Computed values

formula & symmetry & system & theory & result & measured \\
\hline
CaMg & Cmmm, no. 65 & - & DFT-HSE06 & density of states within about 0.4 eV of the Fermi energy 0.675 states/eV per atom & - \\
MoTi5C4Si2 & P3m1, no. 156 & - & GAM & density of states within about 0.4 eV of the Fermi energy 0.312 states/eV per atom & - \\
W2CoIrNi2Si6 & Fmm2 & - & rVV10 & density of states within about 0.4 eV of the Fermi energy 0.603 states/eV per atom & - \\
Cd7Se2Te5 & C2/m, no. 12 & - & DFT-r2SCAN & density of states within about 0.4 eV of the Fermi energy 0.247 states/eV per atom & - \\
Be2SnPbPAs3 & P1, no. 1 & - & N12 & density of states within about 0.4 eV of the Fermi energy 0.054 states/eV per atom; enthalpy of mixing ΔH_mix from the C2 end members Be2Sn2PAs3 and Be2Pb2PAs3 1.718 meV atom⁻¹ & - \\
Mg4ZnCd3In4 & P-43m, no. 215 & - & HSE12s & density of states within about 0.4 eV of the Fermi energy 0.340 states/eV per atom; Γ-point frequency of the computational cell's topmost phonon branch 199.0 cm⁻¹; enthalpy of mixing ΔH_mix from the F-43m end members MgZnIn and MgCdIn -2.468 meV atom⁻¹ & - \\
SnGe8C3 & Pmm2, no. 25 & - & DFT-HSE06 & density of states within about 0.4 eV of the Fermi energy 0.121 states/eV per atom & - \\
Ti3NbPd2 & P4/mmm, no. 123 & - & TPSS & density of states within about 0.4 eV of the Fermi energy 1.278 states/eV per atom & - \\
Sc6Sn2SiTe3 & C2/m, no. 12 & - & DFT-r2SCAN & density of states within about 0.4 eV of the Fermi energy 0.241 states/eV per atom & - \\
ZnCd3O4 & Pm-3m & - & DFT-PBEsol & density of states within about 0.4 eV of the Fermi energy 0.216 states/eV per atom & - \\
MnGa4 & Im-3m & +2% biaxial strain in the (001) plane & DFT-r2SCAN & density of states within about 0.4 eV of the Fermi energy 0.256 states/eV per atom; Γ-point frequency of the computational cell's topmost phonon branch 324.6 cm⁻¹; maximum spin magnetic moment on a single atom 2.121 μ_B; total energy per atom referenced to zero strain 7.363 meV atom⁻¹; mean in-plane stress (negative in compression) 3.305 GPa & unstrained MnGa4 (cubic PtHg4 type, Im-3m): ordered moment = 0.8 μB (for Mn, 1.5 K, neutron powder diffraction) \\
Mg3HgIr2Cu6 & R3m & - & BEEF-vdW & density of states within about 0.4 eV of the Fermi energy 0.422 states/eV per atom; enthalpy of mixing ΔH_mix from the R-3m end members Mg2IrCu3 and Hg2IrCu3 -16.49 meV atom⁻¹ & - \\